Within rSCAN, tetragonal MoRu3Al2 (P4/mmm, #123) (on the lattice of MoRu3Si2) is found to have a density of states within about 0.2 eV of the Fermi level of 0.623 states/eV per atom.
tetragonal Ba4H4IBr3 (I4mm, #107) was studied in SCAN+rVV10, where its mean electron effective mass equals 0.51 electron masses.
rhombohedral ordered Ga0.75Al0.25P (R3m, #160) was studied in DFT (LDA), where its computed smallest direct gap equals 1.684 eV.
monoclinic Sr2TaNbO7 (Cm, #8) was studied in B1WC, where its computed smallest direct gap equals 5.857 eV.
Within DFT-r2SCAN, tetragonal HfMn3P2 (I4mm, #107) is found to have a lowest optical phonon at the zone centre (negative if imaginary) of 121.7 cm⁻¹.
ScBi3Se4Te2 (Cm) was studied in HSE06+D3(BJ), where its computed band gap equals 1.15 eV.
orthorhombic SrCaPdGa (Amm2, #38) was studied in PET-OMat-S (machine-learned potential) (remark: without LO-TO splitting), where its highest zone-center phonon frequency equals 183 cm⁻¹.
Mg3HfZr2Ir3Al3 (Imm2) was studied in PBE0, where its transverse speed of sound in a polycrystal equals 2.824 km/s and its elastic Debye temperature equals 369.8 K.
orthorhombic Al2Ga2P2AsSb (Pmm2, #25) was studied in DFT-PBEsol, where its computed band gap equals 0.45 eV.
Experimentally, Bi2Se2Te (R-3m) has a highest zone-centre phonon of 159 cm⁻¹ (rhombohedral tetradymite-type, 300 K, polarised micro-Raman). skippenite (Bi2Se2Te) was studied in HSE06+D3(BJ) (remark: without LO-TO splitting), where its highest zone-center phonon frequency equals 181 cm⁻¹.
orthorhombic GaAl2Sb3 (C222, #21) was studied in DFT-r2SCAN, where its bulk modulus equals 55 GPa.
tetragonal IrAgSn4 (P4/mmm, #123) was studied in MS-B86bl, where its density of states within about 0.2 eV of the Fermi level equals 0.372 states/eV per atom.
Within DFT-PBEsol, monoclinic VNb4 (C2/m, #12) (remark: without LO-TO splitting) is found to have a highest zone-center phonon frequency of 204 cm⁻¹.
Within AM05, CaCuSb (P63/mmc) is found to have a formation energy of -0.64 eV per atom.
Within DFT-PBEsol, trigonal HgSe (P3221, #154) (-2.25% uniaxial strain along [1-100]) is found to have an energy relative to the unstrained cell of 1.272 meV/atom and a uniaxial stress, positive in tension of -0.734 GPa.
tetragonal TiNiGa (I4mm, #107) was studied in optPBE-vdW, where its density of states within about 0.2 eV of the Fermi level equals 0.954 states/eV per atom, its mean Fermi velocity equals 2.594 10⁵ m/s, its Drude plasma energy (mean over directions) equals 3.756 eV, its Drude plasma energy (in the basal plane) equals 3.448 eV, its Drude plasma energy (along c) equals 4.305 eV and its resistivity times mean free path, ρλ (mean over directions) equals 11.76 10⁻¹⁶ Ω m².